When Ir4Pd3Au3 (Pmmm) (1 + 1 superlattice) is calculated with DFT (PBEsol), the density is 18.56 g/cm³, the mean distance to the nearest neighbour is 2.696 Å, the lattice constant a is 2.762 Å, the lattice constant b is 3.923 Å, the lattice constant c is 13.86 Å and the mean distance from Pd to its 12 nearest neighbours is 2.760 Å.
When HfZrS2TeSe (Pm) (1 + 1 superlattice) is calculated with PBE+D3(BJ), the density is 6.058 g/cm³, the mean distance to the nearest neighbour is 2.614 Å, the lattice constant a is 6.226 Å, the lattice constant b is 3.710 Å, the lattice constant c is 6.416 Å and the β of the conventional cell is 91.60 °.
We ran DFT (PBEsol) on ordered SrZr$_{0.5}$Ti$_{0.5}$O$_3$ (P4/mmm) (1 + 1 superlattice) and found that its density is 5.245 g/cm³, its mean distance to the nearest neighbour is 2.131 Å, its lattice constant a is 4.031 Å, its lattice constant c is 7.994 Å, its mean distance from Ti to its 6 nearest neighbours is 1.979 Å and its mean distance from Zr to its 6 nearest neighbours is 2.041 Å.
We ran DFT (PBEsol) on LiCdB$_2$ (P-6m2) (1 + 1 superlattice) and found that its density is 4.829 g/cm³, its mean distance to the nearest neighbour is 2.010 Å, its lattice constant c is 3.240 Å and its mean distance from Cd to its 3 nearest neighbours is 2.400 Å.
When Nb$_2$PSbS$_2$ (Cm) is calculated with DFT (PBE), the density is 5.732 g/cm³, the mean distance to the nearest neighbour is 2.512 Å, the lattice constant a is 8.843 Å, the lattice constant b is 3.318 Å, the lattice constant c is 8.020 Å and the β of the conventional cell is 97.47 °.
We ran DFT (PBEsol) on ordered YTa$_{0.5}$Nb$_{0.5}$O$_4$ (P-1) (2 + 2 superlattice) and found that its density is 6.652 g/cm³, its mean distance to the nearest neighbour is 1.971 Å, its lattice constant a is 5.099 Å, its lattice constant b is 5.406 Å, its lattice constant c is 10.57 Å and its mean distance from Ta to its 6 nearest neighbours is 2.018 Å.
When InGaAl2O6 (Cm) (1 + 1 superlattice) is calculated with DFT (PBEsol), the density is 5.140 g/cm³, the mean distance to the nearest neighbour is 1.848 Å, the lattice constant a is 12.30 Å, the lattice constant b is 3.065 Å, the lattice constant c is 5.892 Å and the β of the conventional cell is 103.3 °.
When ordered SrTe$_{0.25}$Se$_{0.75}$ (Pm-3m) is calculated with DFT (PBE), the density is 4.497 g/cm³, the mean distance to the nearest neighbour is 3.208 Å, the lattice constant a is 6.415 Å and the mean distance from Sr to its 6 nearest neighbours is 3.208 Å.
We ran r2SCAN meta-GGA on CaCl2-type calcium dibromide and found that its density is 3.344 g/cm³, its mean distance to the nearest neighbour is 2.900 Å, its lattice constant a is 6.591 Å, its lattice constant b is 6.934 Å, its lattice constant c is 4.344 Å and its mean distance from Br to its 3 nearest neighbours is 2.905 Å. In experiments on it, the density is 3.38 g/cm³ (298 K) and a = 6.584, b = 6.871, c = 4.342 Å (diffraction, on the paper's own axes).
We ran DFT (PBE) on NiPd (P-3m1) (2 + 2 superlattice) and found that its density is 10.24 g/cm³, its mean distance to the nearest neighbour is 2.535 Å, its lattice constant a is 2.693 Å, its lattice constant c is 8.522 Å, its mean distance from Ni to its 12 nearest neighbours is 2.614 Å and its mean distance from Pd to its 12 nearest neighbours is 2.719 Å.
When In4P2SbAs (P-4m2) (2 + 2 superlattice) is calculated with DFT (PBE), the density is 5.035 g/cm³, the mean distance to the nearest neighbour is 2.649 Å, the lattice constant a is 4.373 Å, the lattice constant c is 24.75 Å, the mean distance from Sb to its 4 nearest neighbours is 2.811 Å and the mean distance from As to its 4 nearest neighbours is 2.675 Å.
We ran DFT (PBEsol) on NbPbSi2C2Sn2 (Pm) (1 + 1 superlattice) and found that its density is 7.316 g/cm³, its mean distance to the nearest neighbour is 2.207 Å, its lattice constant a is 4.409 Å, its lattice constant b is 3.122 Å, its lattice constant c is 10.25 Å and its β of the conventional cell is 96.63 °.
We ran DFT (PBE) on ordered HgSe$_{0.5}$Te$_{0.25}$S$_{0.25}$ (P3m1) (1 + 1 superlattice) and found that its density is 7.417 g/cm³, its mean distance to the nearest neighbour is 2.694 Å, its lattice constant a is 4.454 Å, its lattice constant c is 14.59 Å, its mean distance from Te to its 4 nearest neighbours is 2.833 Å and its mean distance from S to its 4 nearest neighbours is 2.657 Å.
When ordered Na$_{0.5}$Li$_{0.5}$Ta$_{0.5}$Nb$_{0.5}$O$_3$ (R3) (2 + 2 superlattice) is calculated with r2SCAN meta-GGA, the density is 5.871 g/cm³, the mean distance to the nearest neighbour is 1.967 Å, the lattice constant a is 5.328 Å, the lattice constant c is 27.60 Å, the mean distance from Li to its 6 nearest neighbours is 2.227 Å and the mean distance from Na to its 6 nearest neighbours is 2.369 Å.
We ran DFT (PBE) on LuSbPNF2 (Pmm2) (1 + 1 superlattice) and found that its density is 6.298 g/cm³, its mean distance to the nearest neighbour is 2.180 Å, its lattice constant a is 3.749 Å, its lattice constant b is 3.900 Å, its lattice constant c is 6.848 Å and its mean distance from N to its 2 nearest neighbours is 2.161 Å.
When MnFeC$_2$O$_6$ (R-3) (1 + 1 superlattice) is calculated with DFT (PBEsol) (remark: not the ground state), the density is 3.928 g/cm³, the mean distance to the nearest neighbour is 1.462 Å, the lattice constant a is 4.714 Å, the lattice constant c is 15.21 Å, the mean distance from Fe to its 6 nearest neighbours is 2.114 Å and the mean distance from Mn to its 6 nearest neighbours is 2.174 Å.
When Li$_2$VS$_2$ (Fmm2) is calculated with DFT (PBEsol), the density is 2.592 g/cm³, the mean distance to the nearest neighbour is 2.341 Å, the lattice constant a is 7.543 Å, the lattice constant b is 8.113 Å, the lattice constant c is 10.80 Å and the mean distance from S to its 6 nearest neighbours is 2.379 Å.
When HfZrAlAsTe$_2$ (Pmm2) (1 + 1 superlattice) is calculated with DFT (PBE), the density is 7.525 g/cm³, the mean distance to the nearest neighbour is 2.832 Å, the lattice constant a is 3.763 Å, the lattice constant b is 3.768 Å, the lattice constant c is 9.755 Å and the mean distance from Zr to its 8 nearest neighbours is 2.924 Å.
When LiMg (P-6m2) (1 + 1 superlattice) is calculated with DFT (PBEsol), the density is 1.237 g/cm³, the lattice constant a is 3.102 Å, the lattice constant c is 5.032 Å and the mean distance from Mg to its 12 nearest neighbours is 3.095 Å.
When LiScSe$_2$ (P-6m2) is calculated with DFT (PBEsol), the density is 3.692 g/cm³, the mean distance to the nearest neighbour is 2.622 Å, the lattice constant a is 4.559 Å, the lattice constant c is 5.244 Å and the mean distance from Se to its 5 nearest neighbours is 2.628 Å.
We ran DFT (PBE) on LaLuY$_2$O$_6$ (P3m1) (1 + 1 superlattice) and found that its density is 6.877 g/cm³, its mean distance to the nearest neighbour is 2.305 Å, its lattice constant a is 3.718 Å, its lattice constant c is 11.86 Å, its mean distance from La to its 7 nearest neighbours is 2.486 Å and its mean distance from Lu to its 7 nearest neighbours is 2.359 Å.
When In$_2$Ga$_4$AsPSb$_4$ (P3m1) (1 + 1 superlattice) is calculated with DFT (PBEsol), the density is 5.449 g/cm³, the mean distance to the nearest neighbour is 2.556 Å, the lattice constant a is 4.295 Å, the lattice constant c is 21.01 Å, the mean distance from As to its 4 nearest neighbours is 2.589 Å and the mean distance from P to its 4 nearest neighbours is 2.539 Å.
We ran DFT (PBE) on ordered HfTa$_{0.5}$Nb$_{0.5}$CN (R3m) (2 + 2 superlattice) and found that its density is 12.27 g/cm³, its mean distance to the nearest neighbour is 2.241 Å, its lattice constant a is 3.189 Å, its lattice constant c is 62.93 Å, its mean distance from Nb to its 6 nearest neighbours is 2.257 Å and its mean distance from Ta to its 6 nearest neighbours is 2.243 Å.
When ordered Mg$_{0.5}$Zn$_{0.5}$O (P-4m2) (1 + 1 superlattice) is calculated with DFT (PBEsol), the density is 4.263 g/cm³, the mean distance to the nearest neighbour is 1.973 Å, the lattice constant a is 3.251 Å, the lattice constant c is 4.486 Å, the mean distance from Zn to its 4 nearest neighbours is 1.979 Å and the mean distance from Mg to its 4 nearest neighbours is 1.970 Å.
When CrNiAs (Pmm2) is calculated with DFT (PBEsol), the density is 7.942 g/cm³, the mean distance to the nearest neighbour is 2.355 Å, the lattice constant a is 3.568 Å, the lattice constant b is 3.598 Å, the lattice constant c is 6.046 Å and the mean distance from Cr to its 9 nearest neighbours is 2.569 Å.
When Sr$_2$TiSnO$_6$ (Fm-3m) (1 + 1 superlattice) is calculated with DFT (PBE), the density is 5.581 g/cm³, the mean distance to the nearest neighbour is 2.149 Å, the lattice constant a is 8.047 Å, the mean distance from Ti to its 6 nearest neighbours is 1.963 Å and the mean distance from Sn to its 6 nearest neighbours is 2.060 Å.
When TiRu$_2$Al (P4/mmm) is calculated with DFT (PBE), the density is 8.143 g/cm³, the mean distance to the nearest neighbour is 2.633 Å, the lattice constant a is 3.054 Å, the lattice constant c is 6.054 Å and the mean distance from Ti to its 8 nearest neighbours is 2.647 Å.
We ran DFT (PBE) on In2SbAs (P3m1) (4 + 4 superlattice) and found that its density is 5.361 g/cm³, its mean distance to the nearest neighbour is 2.752 Å, its lattice constant a is 4.528 Å, its lattice constant c is 29.75 Å, its mean distance from Sb to its 4 nearest neighbours is 2.833 Å and its mean distance from As to its 4 nearest neighbours is 2.727 Å.
When ordered ZnS$_{0.5}$Te$_{0.5}$ (P-4m2) is calculated with DFT (PBEsol), the density is 5.185 g/cm³, the mean distance to the nearest neighbour is 2.425 Å, the lattice constant a is 4.046 Å, the lattice constant c is 5.681 Å and the mean distance from Te to its 4 nearest neighbours is 2.578 Å.
We ran DFT (PBE) on FeCoB$_2$ (Pmma) (1 + 1 superlattice) and found that its density is 7.201 g/cm³, its mean distance to the nearest neighbour is 1.966 Å, its lattice constant a is 3.006 Å, its lattice constant b is 2.860 Å, its lattice constant c is 7.318 Å and its mean distance from Co to its 7 nearest neighbours is 2.118 Å.
When Sc2O3 (P-3m1) is calculated with DFT (PBE), the density is 4.084 g/cm³, the mean distance to the nearest neighbour is 2.111 Å, the lattice constant a is 3.381 Å, the lattice constant c is 5.664 Å and the mean distance from Sc to its 7 nearest neighbours is 2.228 Å. In experiments on Sc2O3 (Ia-3), the density is 3.88 g/cm³.
When Nb2AlC MAX phase (P63/mmc) is calculated with DFT (PBE), the density is 6.388 g/cm³, the mean distance to the nearest neighbour is 2.356 Å, the lattice constant a is 3.113 Å, the lattice constant c is 13.93 Å and the mean distance from Al to its 12 nearest neighbours is 2.993 Å. Measurements on it find a density of 6.5 g/cm³ (theoretical density from lattice parameters) and a = 3.107, c = 13.888 Å (X-ray diffraction).